Computed values

* L12 Ir3Zr: DFT (LDA) V/N 14.8 Å^3/atom [observed: volume = 15.33 Å³/atom (diffraction)]
* rocksalt SrSe [Fm-3m, No. 225]: DFT (LDA) reciprocal of the direction-averaged inverse hole effective mass 0.395 mₑ